According to DFT-PBEsol, Hf$_{3}$Zr$_{7}$TlC$_{9}$Sb (#156) has an atomic volume of 14.2 Å3/atom.
At the DFT (r2SCAN) level, α-cristobalite SiO$_{2}$ (#92) shows an atomic volume of 14.3 Å3/atom. When it is measured, the volume is 14.36 Å³/atom (301 K, diffraction).
At the r2SCAN+rVV10 level, Na3Ba4AgTe3SeF4 (Cm) shows an atomic volume of 25.6 Å3/atom.
According to r2SCANh, Bi$_{4}$W$_{2}$TeO$_{15}$ (#15) has an atomic volume of 13.3 Å3/atom.
At the r2SCAN+rVV10 level, Hg3Cd8MoS12 (P1) shows an atomic volume of 24.9 Å3/atom.
According to r2SCAN+rVV10, Cs$_{2}$In$_{2}$As (#139) has an atomic volume of 38.5 Å3/atom.
At the DFT (r2SCAN) level, BaCu4Ag (Cmmm) shows an atomic volume of 17.8 Å3/atom.
According to DFT (r2SCAN), TiRhPtAl$_{7}$ (#107) has an atomic volume of 16.3 Å3/atom.
According to DFT (r2SCAN), Sn(CO$_{3}$)$_{2}$ (#14) has an atomic volume of 11.3 Å3/atom.
At the r2SCAN+rVV10 level, Pt$_{7}$AuSb$_{16}$ (#2) shows an atomic volume of 22.9 Å3/atom.
At the r2SCANh level, La$_{8}$PdTa$_{6}$MoO$_{32}$ (#1) shows an atomic volume of 13.6 Å3/atom.
At the DFT (r2SCAN) level, LiBaCu (P4/nmm) shows an atomic volume of 28.1 Å3/atom.
At the DFT (r2SCAN) level, BaZrP2 (P4/nmm) shows an atomic volume of 28.8 Å3/atom.
According to DFT (r2SCAN), LiNbN$_{2}$ (#122) has an atomic volume of 13.1 Å3/atom.
According to DFT (r2SCAN), NaNbN$_{2}$ (#146) has an atomic volume of 18.7 Å3/atom.
At the r2SCAN+rVV10 level, Pa$_{2}$GeO$_{6}$ (#2) shows an atomic volume of 13.9 Å3/atom.